Calculated properties

At the PBEsol level, VNbO4 (Cmmm) (at 4 GPa) shows a magnetic moment per atom of 0.30 Bohr magnetons per atom. According to rev-vdW-DF2, SrTiO3 (strontium titanate) (Imma, #74) has an average electron effective mass of 0.59 m0. Experimentally, SrTiO3 (Pm-3m) has an electron mass of 1.8 mₑ (roughly, a density-of-states mass, at light doping, below 9 K, from the electronic specific heat, on Nb-doped single crystals). According to SevenNet-0 (machine-learned potential), SnSrRu2O6 (Imm2, #44) has an incompressibility of 118 GPa. At the r2SCAN level, a free-standing 2D crystal of GeSb2S4 shows a calculated direct gap E_g,dir of 0.521 eV. According to PET-OMAD-S (machine-learned potential), CdSnNAs (R3m, #160) has an elastic stiffness coefficient c11 of 63.13 GPa, an elastic stiffness coefficient c12 of 86.36 GPa, an elastic stiffness coefficient c13 of 61.39 GPa, an elastic stiffness coefficient c33 of 127.4 GPa and an elastic stiffness coefficient c44 of 13.88 GPa. According to MACE-MPA-0 (machine-learned potential), BaSrSnZrO6 (F-43m, #216) has a formation enthalpy of -2.87 eV/atom. According to PET-OMat-S (machine-learned potential), D023 hafnium trialuminide (I4/mmm, #139) (-2% uniaxial strain along [001]) has a strain energy per atom of 3.314 meV per atom and a uniaxial normal stress (compression negative) of -2.973 GPa. According to PBE+U, Mn3CuP4O16 (Pm, #6) has a magnetic moment per atom of 0.50 Bohr magnetons per atom. According to PBE, filled skutterudite LaFe4P12 has a lattice constant a of 7.822 Å. Experiment gives it a = 7.834 Å (single crystal, 300 K, synchrotron X-ray azimuthal scan). According to revPBE, Cd2SSe (P4/mmm, #123) (started as Pmm2) has a calculated bandgap of 0.00 eV. According to r2SCAN, Cr2S3 (chromium(III) sulfide) (R-3, #148) (on the lattice of Cr2Se3) has a magnetic moment per atom of 0.00 Bohr magnetons per atom. According to r2SCAN+D3(BJ), MgTiO3 (magnesium titanate) (P4mm, #99) (remark: doubtful) has an average electron effective mass of 1.02 m0. According to HSE06@PBE, SiGe5N8 (Pm, #6) (+1.5% uniaxial strain along [001]) has a calculated bandgap of 3.94 eV. According to PW91, Au2MgInSn (P-6m2, #187) has a mean density of states in a window of roughly ±0.2 eV centred on E_F of 0.356 states/eV per atom. At the revTPSS level, TiSiC2 (P3m1, #156) (on the lattice of ZrSiC2) shows a harmonic mean of the directional hole effective masses of 0.671 m0. According to rSCAN, Pb2HfTiO6 (P4mm, #99) has a harmonic mean of the directional hole effective masses of 0.548 m0 and a ΔE relative to Pmm2 of -5.93 meV per atom. According to GW (G₀W₀@PBE), rock salt sodium fluoride (+1.5% shear strain between [001] and [110]) has a calculated direct gap E_g,dir of 10.26 eV. Experiment gives unstrained NaF (Fm-3m) an optical gap of 10.71 eV. According to LDA, ZrCoAs (F-43m) has a calculated bandgap of 1.25 eV. At the r2SCAN level, Cd2Zn2SSe3 (Pm, #6) shows a V/N of 24.9 Å3/atom. According to LDA, KCo2In9 (P6/mmm, #191) has a calculated bandgap of 0.00 eV. According to SevenNet-0 (machine-learned potential), AgIn (P-6m2, #187) has a V/N of 21.6 Å3/atom. At the rVV10 level, VSnS4 (P2/m) shows a mean density of states in a window of roughly ±0.2 eV centred on E_F of 0.458 states/eV per atom, a spin polarization near the Fermi level of 59.07 % and a largest atomic spin magnetic moment of 0.790 Bohr magnetons. At the LDA+U level, CdCrF4 (I4/mcm) (remark: doubtful) shows a harmonic mean of the directional hole effective masses of 3.590 m0. According to PBEsol, Hf8C5 (R-3m) (remark: doubtful: the average over energy may be far from the value at the Fermi level itself, and can even change the other way) has a mean density of states in a window of roughly ±0.4 eV centred on E_F of 0.393 states/eV per atom.